First-principles data

Gd2CuO4 (I4/mmm) (-1.5% uniaxial strain along [110]) was studied in PBEsol, where its magnetization M equals 2.0 μB per atom. Within PBE, FeCoPtNi (Pmmm) (-0.8% uniaxial strain along [001]) is found to have a magnetization M of 1.4 μB per atom. Measurements on unstrained Fe0.25Co0.25Ni0.25Pt0.25 (alloy, Fm-3m) find a saturation moment per atom of 1.456 μB (50 K, isothermal magnetization curve). Fe7Ni (Im-3m) ((111) biaxial strain, ε = +1.6%) was studied in PBE, where its magnetization M equals 2.3 μB per atom. Within PBE, NdB6 (Pm-3m) (remark: not the ground state) is found to have a magnetization M of 0.5 μB per atom.